First-principles data

Within PBEsol, tetragonal B1 O4 P1 (I-4, tetragonal) (under 15 GPa) is found to have a calculated direct band gap of 8.324 eV.
An isolated sheet of ordered Hf0.5Zr0.5Sn2S6 (+1% uniaxial strain along the shortest lattice vector) was studied in PBE0@PBE, where its calculated direct band gap equals 2.689 eV.
Within PBE0@PBE, hexagonal Cd3 Se1 Te2 (P63mc, hexagonal) is found to have a calculated direct band gap of 1.605 eV.
Within GW (G0W0 from PBEsol), wurtzite GaP (P63mc) is found to have a calculated direct band gap of 2.129 eV. In experiments on GaP (P63mc), the band gap is 2.19 eV (nanostructure, film, 10 K, photoluminescence excitation).
vacancy-ordered double perovskite Cs2PtCl6 was studied in rSCAN, where its calculated direct band gap equals 2.265 eV. As measured, Cs2PtCl6 (Fm-3m) has an optical gap of 2.16 eV (powder).
trigonal Al1 Ga2 Sb3 (P3m1, trigonal) was studied in GW (G0W0 from PBEsol), where its calculated direct band gap equals 0.799 eV.
Within HSE06@PBE, rhombohedral BiAlO3 (R3c, rhombohedral) (starting from the P1 structure) is found to have a calculated direct band gap of 4.049 eV.
Within HSEsol, hexagonal Ag1 Cu1 Li2 S2 (P-6m2, hexagonal) (under 4 GPa) is found to have a calculated direct band gap of 1.303 eV.
Within GW (G0W0 from PBEsol), monoclinic Ba2 La1 Nb1 O6 (C2/m, monoclinic) is found to have a calculated direct band gap of 4.721 eV.
tetragonal ordered Ga0.25Al0.75As (P-4m2, tetragonal) was studied in HSE06@PBE, where its calculated direct band gap equals 1.991 eV. In the lab, Ga0.25Al0.75As (alloy, F-43m) shows a smallest direct gap of 2.42 eV (300 K, Schottky barrier photoresponse).
monoclinic ordered Sn0.75Ge0.25O2 (C2/m, monoclinic) (+3% (001) biaxial strain, out-of-plane dimension fixed) was studied in PBE (remark: doubtful: the gap is so narrow that the bands may be crossed or inverted), where its calculated direct band gap equals 0.127 eV.
tetragonal ordered KTa0.5Nb0.5O3 (P4mm, tetragonal) (-0.8% isotropic strain within the (001) plane) was studied in HSE06@PBE, where its calculated direct band gap equals 4.358 eV.
monoclinic Ge1 O6 Si2 (C2, monoclinic) (+1.5% isotropic strain within the (010) plane) was studied in PBEsol, where its calculated direct band gap equals 4.428 eV.
orthorhombic O3 Pb1 Zr1 (Amm2, orthorhombic) (+0.75% [010] uniaxial strain) was studied in PBEsol, where its calculated direct band gap equals 2.829 eV.
Within GW (G0W0 from PBE), orthorhombic B1 N1 (Fmm2, orthorhombic) (+3% isotropic strain within the (010) plane) is found to have a calculated direct band gap of 5.899 eV. Experiment gives B1 N1 (hexagonal layered, P63/mmc) a smallest direct gap of 6.36 eV (film, 300 K, photocurrent excitation spectroscopy).
Ge5Si11 (Pm) was studied in r²SCAN0, where its calculated direct band gap equals 1.738 eV.
trigonal ordered In0.25Al0.75N (P3m1, trigonal) (under 15 GPa) was studied in GLLB-SC, where its calculated direct band gap equals 2.810 eV.
Within PBE0@PBE, orthorhombic Ca1 Hf2 O6 Sn1 (Amm2, orthorhombic) is found to have a calculated direct band gap of 5.145 eV.
monoclinic Nb1 O5 Ta1 (Cm, monoclinic) (strained +6.75% in shear between [100] and [010]) was studied in PW91, where its calculated direct band gap equals 2.816 eV.
tetragonal Al1 Ga2 P3 (I-4m2, tetragonal) (-1.5% isotropic strain within the (001) plane) was studied in HSE06@PBE, where its calculated direct band gap equals 2.601 eV.
Within PBE, hexagonal K6 Se4 Zn1 (P63mc, hexagonal) (under 0.5 GPa) is found to have a calculated direct band gap of 1.724 eV.
tetragonal Al1 O4 P1 (I-4, tetragonal) was studied in LDA, where its calculated direct band gap equals 5.939 eV.
Within PBEsol, monoclinic In1 N7 Sc6 (C2/m, monoclinic) is found to have a calculated direct band gap of 0.907 eV.
rhombohedral ordered In0.5Al0.5Sb (R3m, rhombohedral) (under 8 GPa) was studied in SCAN, where its calculated direct band gap equals 1.192 eV.
KBiHf2O6 (Fm-3m) was studied in r2SCAN, where its calculated direct band gap equals 1.378 eV.
Within HSE06, thortveitite-type Cd2As2O7 (C2/m, monoclinic) is found to have a calculated direct band gap of 3.801 eV.
Rb2S3 (Cmc21) (on the lattice of Cs2S3) was studied in PBEsol, where its calculated direct band gap equals 1.361 eV.
Within PBEsol, an isolated sheet of As2 Te3 is found to have a calculated direct band gap of 0.668 eV.
Within PBE0@PBE, rhombohedral GeTe is found to have a calculated direct band gap of 1.247 eV.
NaInS2 (R-3m) was studied in HSE06, where its calculated direct band gap equals 2.994 eV.
An isolated sheet of Bi1 In1 Se2 Te1 was studied in PBE, where its calculated direct band gap equals 0.983 eV.
Within PBEsol, BaTiO3 (C2221) is found to have a calculated direct band gap of 1.980 eV. Experiment gives BaTiO3 (tetragonal, P4mm) a smallest direct gap of 3.13 eV (single crystal, 298 K, from k^2 extrapolation, optical absorption edge).